Calculated properties

## trigonal ordered W₀.₇₅Mo₀.₂₅S₀.₅Se₁.₅ (space group P3m1)
GFN1-xTB (tight binding) results
mean atomic volume: 18.5 Å3/atom

## hexagonal cadmium sulphide (CdS) (space group P6₃mc)
Stillinger-Weber (force field) results
mean atomic volume: 24.8 Å3/atom
measured: CdS (F-43m): volume 24.81 Å³/atom (diffraction)

## orthorhombic CoFeNi₂ (space group Pmmm)
MACE-MPA-0 (machine-learned potential) results
remark: not the ground state
θD from the mean sound velocity: 509.0 K

## tetragonal ordered Hf₀.₇₅Ti₀.₂₅S₂ (space group I4̄2m)
SevenNet-l3i5 (machine-learned potential) results
E_form: -1.26 eV/atom

## orthorhombic Zr₂TiNbC₂Si₂ (space group Pmm2), -0.8% equibiaxial strain in (010)
PBEsol results
calculated energy band gap: 0.00 eV

## hexagonal copper(II) oxide (CuO) (space group P6₃mc)
PBE+D3(BJ) results
density of electronic states g(E) within roughly 0.2 eV on either side of the Fermi level: 1.166 states/eV per atom
average electron speed at the Fermi level: 2.207 10⁵ m/s

## cubic germania (GeO₂) (space group Fm3̄m), at 6 gigapascals
PET-OMAD-S (machine-learned potential) results
mean atomic volume: 8.8 Å3/atom
measured: GeO2 (P42/mnm) at ambient pressure: volume 9.23 Å³/atom (diffraction)

## trigonal Ag₅Pb₂O₆ (space group P3̄1m)
LDA results
mean atomic volume: 14.7 Å3/atom
measured: volume 15.03 Å³/atom (diffraction)

## monoclinic AlB₂N₃ (space group Cm), uniaxial [001] strain of +2%
PBEsol results
mean atomic volume: 8.7 Å3/atom

## hexagonal GaBNP (space group P6̄m2), uniaxial [112̄0] strain of +2.4%
HSE06@PBE results
calculated lowest direct band-gap energy E_dir: 1.004 eV

## tetragonal ZrSnSe₄ (space group P4̄m2), at 3 gigapascals
PET-OMAD-S (machine-learned potential) results
mean atomic volume: 23.5 Å3/atom

## monoclinic InGa₅P₂As₄ (space group Pm)
PET-OMAD-S (machine-learned potential) results
θD from the mean sound velocity: 313.1 K

## cubic ordered Mg₀.₇₅Zn₀.₂₅S (space group Pm3̄m), -1.5% equibiaxial strain in (001)
r²SCAN0 results
remark: doubtful: the step to a band edge, which was taken from another method's bands, may not hold here
calculated lowest direct band-gap energy E_dir: 2.409 eV

## orthorhombic CdHg₂Te₃ (space group Imm2)
PBEsol results
unit-cell edge length a: 4.611 angstrom
lattice parameter b: 13.81 angstrom
c-axis length: 6.498 angstrom
D_calc: 7.195 g/cc
average distance from each atom to its closest neighbor: 2.816 angstrom
minimum first-shell coordination distance d_min of Cd: 2.813 angstrom

## Se (space group Pbam)
PBE+D3(BJ) results
mean atomic volume: 22.0 Å3/atom
measured: Se (P21/c): volume 30.13 Å³/atom (diffraction)

## tetragonal MgLiBi (space group P4/nmm)
PET-OMat-S (machine-learned potential) results
elastic stiffness coefficient c44: 14.65 GPa

## orthorhombic ordered Hf₀.₅Ti₀.₅NiSn (space group Pmn2₁), +1.5% equibiaxial strain in (100)
PBE results
mean atomic volume: 18.7 Å3/atom

## rutile molybdenum dioxide
LDA results
density of electronic states g(E) within roughly 0.2 eV on either side of the Fermi level: 0.953 states/eV per atom
spin polarization around the Fermi energy: 30.96 %
maximum site-projected spin moment: 0.753 μB

## InAl2N3 (space group Cmc21), +0.75% uniaxial strain along [001]
r²SCAN+rVV10 results
electron band mass: 0.25 m_e

## cubic AuCu (space group Pm3̄m)
LDA results
calculated energy band gap: 0.00 eV

## ordered Hf₀.₅Zr₀.₅Se₂, two-dimensional crystal
r2SCAN results
hole effective mass mh* harmonically averaged over directions: 0.190 m_e

## Heusler LiAg₂Sn (space group Fm3̄m)
SCAN results
mean atomic volume: 17.9 Å3/atom
measured: volume 17.90 Å³/atom (293 K, diffraction)

## TiCo6Ge6 (space group P6/mmm), -1.2% biaxial strain in the (11-20) plane
PBEsol results
unit-cell edge length a: 4.927 angstrom
c-axis length: 7.551 angstrom
D_calc: 8.669 g/cc
average distance from each atom to its closest neighbor: 2.395 angstrom
minimum first-shell coordination distance d_min of Ti: 2.523 angstrom
distance from titanium to the furthest atom in its first coordination sphere: 3.129 angstrom

## trigonal ordered Ge₀.₅Si₀.₅C (space group P3m1), P3m1 atomic arrangement with 12% mixed pairs
PBEsol results
energy relative to the P3m1 ordering with 25% unlike pairs: 0.732 meV/atom